{"compound": "potassium ferrite", "space_group": "Ama2", "method": "r2SCAN+U", "average volume per atom [A^3/atom]": 17.9, "measured": "KFeO2 (Pbca): volume = 15.55 Å³/atom (diffraction)"}
{"compound": "Lu5Ir3B", "space_group": "P63/mcm", "method": "r²SCAN", "average volume per atom [A^3/atom]": 19.4}
{"compound": "Cs8Mn5F24", "space_group": "P4/mmm", "method": "r2SCAN+U", "average volume per atom [A^3/atom]": 18.8}
{"compound": "K2LiAlP2", "space_group": "Ibam", "method": "r²SCAN", "average volume per atom [A^3/atom]": 23.0}
{"compound": "YRhIn5", "space_group": "P4/mmm", "method": "r²SCAN", "average volume per atom [A^3/atom]": 22.8}
{"compound": "ordered K0.5Na0.5VN2", "space_group": "I-4", "method": "r2SCAN+rVV10", "average volume per atom [A^3/atom]": 14.6}
{"compound": "hafnium trichloride", "space_group": "Pmmn", "method": "r2SCAN+rVV10", "average volume per atom [A^3/atom]": 25.7}
{"compound": "K2CuCl2F2", "space_group": "Cmce", "method": "r2SCAN+rVV10", "average volume per atom [A^3/atom]": 19.4}
{"compound": "YAg3Cl6", "space_group": "R-3", "method": "r2SCAN+rVV10", "average volume per atom [A^3/atom]": 24.6}
{"compound": "ordered Ba0.5Sr0.5Fe2O4", "space_group": "P-31m", "method": "r2SCAN+U", "average volume per atom [A^3/atom]": 14.9, "measured": "volume = 14.88 Å³/atom (diffraction)"}
{"compound": "Ta2BTe2", "space_group": "R-3m", "method": "r²SCAN", "average volume per atom [A^3/atom]": 21.3}
{"compound": "orthorhombic manganese phosphide", "method": "GGA-PBE", "average volume per atom [A^3/atom]": 11.9, "measured": "volume = 12.34 Å³/atom (diffraction)"}